Calculated properties

| crystal | space group | system | expt. | method | result |
|---|---|---|---|---|---|
| C2HfN2Ti3 | No. 123 | - | - | r2SCAN meta-GGA | lattice constant a 4.389 Å; lattice constant c 4.346 Å |
| Sc3GaN4 | C2/m | Ge substituting for Ga, 1 in 4 | - | r2SCAN meta-GGA | lattice constant a 10.35 Å; lattice constant b 3.123 Å; lattice constant c 5.452 Å; mean distance from the doped site to its 6 nearest neighbours 2.124 Å; change in volume per atom -0.455 % |
| corundum-type dititanium trioxide | - | H dopant on an O site (H_O), H doping level: 4.17% | - | r2SCAN meta-GGA | lattice constant a 5.078 Å; lattice constant c 13.84 Å; mean distance from the doped site to its 4 nearest neighbours 2.049 Å; change in volume per atom -0.002 % |
| HfPt2Se8Sn | No. 10 | - | - | r2SCAN+rVV10 | lattice constant a 6.391 Å; lattice constant b 3.763 Å; lattice constant c 11.84 Å |
| haradaite (O7Si2SrV) | - | N dopant on an O site (N_O) (site 4 of 4), 1 out of 28 | - | r2SCAN meta-GGA | lattice constant a 5.303 Å; lattice constant b 14.66 Å; lattice constant c 7.025 Å; mean distance from the doped site to its nearest neighbour 1.688 Å; change in volume per atom 0.241 % |
| Ge3Sn2 | No. 15 | Pb dopant on a Sn site (Pb_Sn) (next to 4 Ge), 1 out of 12 | - | r2SCAN meta-GGA | lattice constant a 6.043 Å; lattice constant b 30.46 Å; lattice constant c 4.268 Å; mean distance from the doped site to its 4 nearest neighbours 2.700 Å; change in volume per atom 0.666 % |
| CdPb4Se2Te3 | No. 8 | - | - | DFT (PBEsol) | lattice constant a 7.628 Å; lattice constant b 4.399 Å; lattice constant c 18.05 Å |
| CMn6N2 | No. 162 | - | - | r2SCAN meta-GGA | lattice constant a 4.882 Å; lattice constant c 4.391 Å |
| potassium hexachloromanganate(II) (K4MnCl6) | No. 229 | Br dopant on a Cl site (Br_Cl), 1 out of 18 | - | r2SCAN meta-GGA | lattice constant a 8.902 Å; mean distance from the doped site to its nearest neighbour 2.726 Å; change in volume per atom 0.693 % |
| F2Hg3S2 | No. 199 | O dopant on a F site (O_F), O doping level: 25% | - | r2SCAN meta-GGA | lattice constant a 8.177 Å; change in volume per atom -0.340 % |
| D019 InNi3 | - | Zr dopant on an In site (Zr_In), 1 out of 6 | - | r2SCAN meta-GGA | lattice constant a 5.290 Å; lattice constant c 4.186 Å; mean distance from the doped site to its 12 nearest neighbours 2.652 Å; change in volume per atom 0.146 % |
| Co2CuNi | No. 156 | - | - | DFT (PBEsol) | lattice constant a 2.465 Å; lattice constant c 8.071 Å |
| MgPdF6 | R-3 | Ca substituting for Mg, 1 in 4 | - | r2SCAN meta-GGA | lattice constant a 4.989 Å; lattice constant c 13.88 Å; mean distance from the doped site to its 6 nearest neighbours 2.213 Å; change in volume per atom 3.976 % |
| As4Te3 | No. 12 | - | - | rev-vdW-DF2 | lattice constant a 6.964 Å; lattice constant b 4.031 Å; lattice constant c 13.17 Å; density 6.233 g/cm³; mean distance to the nearest neighbour 2.804 Å; mean distance from As to its 3 nearest neighbours 2.741 Å |
| AlCaMgZn2 | No. 119 | - | - | r2SCAN meta-GGA | lattice constant a 4.259 Å; lattice constant c 11.35 Å; density 3.585 g/cm³; mean distance to the nearest neighbour 2.699 Å; shortest distance between two atoms 2.451 Å |
| Cr2AlC | R3m | - | - | r2SCAN meta-GGA | lattice constant a 2.820 Å; lattice constant c 19.02 Å |
| Hf6In2S | No. 225 | - | - | r2SCAN meta-GGA | lattice constant a 9.178 Å; density 11.45 g/cm³; mean distance to the nearest neighbour 2.644 Å; shortest distance between two atoms 2.471 Å |
| GeNbTi | No. 139 | - | - | r2SCAN meta-GGA | lattice constant a 3.775 Å; lattice constant c 14.28 Å |
| BeCu2GeTe4 | I-4 | - | - | r2SCAN meta-GGA | lattice constant a 5.927 Å; lattice constant c 11.66 Å |
| double perovskite La2MgO6Pt | - | Cu dopant on a Mg site (Cu_Mg), 1 out of 4 | - | HSE06 hybrid DFT | lattice constant a 5.536 Å; lattice constant b 5.624 Å; lattice constant c 9.695 Å; mean distance from the doped site to its 6 nearest neighbours 2.082 Å; change in volume per atom 0.185 % |
| Cu3PSe4 | Pmn21 | B substituting for Cu (site 2 of 2), 16.7% B | - | r2SCAN meta-GGA | lattice constant a 7.538 Å; lattice constant b 6.855 Å; lattice constant c 6.257 Å; mean distance from the doped site to its 4 nearest neighbours 2.082 Å; change in volume per atom -1.556 % |
| HfGe3Si2N8 | R3m | - | - | r2SCAN meta-GGA | lattice constant a 5.839 Å; lattice constant c 14.19 Å |
| cubic tin(IV) oxide | No. 205 | Zn dopant on a Sn site (Zn_Sn), 1 out of 16 | - | r2SCAN meta-GGA | lattice constant a 5.094 Å; mean distance from the doped site to its 6 nearest neighbours 2.078 Å; change in volume per atom -0.416 % |
| PtCo3 | Fmmm | - | - | DFT (PBEsol) | lattice constant a 5.108 Å; lattice constant b 5.109 Å; lattice constant c 7.187 Å; density 13.17 g/cm³; mean distance to the nearest neighbour 2.548 Å; mean distance from Co to its 12 nearest neighbours 2.550 Å |
| orthorhombic zirconium(IV) molybdate | - | - | a = 5.88, b = 7.316, c = 9.139 Å (diffraction, on the paper's own axes); ZrMo2O8 (phase not stated): density 3.9 g/cm³ | r2SCAN meta-GGA | lattice constant a 5.915 Å; lattice constant b 7.330 Å; lattice constant c 9.196 Å; density 3.425 g/cm³; mean distance to the nearest neighbour 1.785 Å; mean distance from Zr to its 6 nearest neighbours 2.083 Å |
| Cl6LiNa2Tl | No. 146 | Pb dopant on a Na site (Pb_Na) (site 1 of 2), 1 out of 6 | - | HSE06 hybrid DFT | lattice constant a 6.885 Å; lattice constant c 20.07 Å; mean distance from the doped site to its 6 nearest neighbours 2.900 Å; change in volume per atom 4.003 % |
| cubic pyrochlore calcium pyrotantalate | - | P dopant on an O site (P_O) (next to 2 Ta), 1 out of 28 | - | HSE06 hybrid DFT | lattice constant a 10.54 Å; mean distance from the doped site to its 2 nearest neighbours 2.381 Å; change in volume per atom 3.139 % |
| AuCuInY | - | (110)-cut slab, approximately 10 Å thick | - | DFT (PBEsol) | lattice constant a 4.760 Å; lattice constant b 6.731 Å; mean distance to the nearest neighbour 2.848 Å; height between the outermost atoms 7.432 Å |
| Li2MnF5 | P-1 | O substituting for F (next to 2 Li and 2 Mn), 1 in 20 | - | HSE06 hybrid DFT | lattice constant a 10.06 Å; lattice constant b 4.932 Å; lattice constant c 7.282 Å; mean distance from the doped site to its 4 nearest neighbours 1.998 Å; change in volume per atom -2.271 % |
| Hf2SSe5Sn | No. 156 | - | - | r2SCAN+D3(BJ) | lattice constant a 3.757 Å; lattice constant c 18.53 Å |
| chalcopyrite magnesium germanium diphosphide | - | Y dopant on a Mg site (Y_Mg), 1 out of 8 | - | r2SCAN meta-GGA | lattice constant a 5.822 Å; lattice constant c 10.56 Å; mean distance from the doped site to its 4 nearest neighbours 2.678 Å; change in volume per atom 1.762 % |
| Ba2CuPPd6 | No. 166 | Zn dopant on a Cu site (Zn_Cu), 1 out of 4 | - | r2SCAN meta-GGA | lattice constant a 6.828 Å; lattice constant c 15.36 Å; mean distance from the doped site to its 6 nearest neighbours 2.485 Å; change in volume per atom 0.399 % |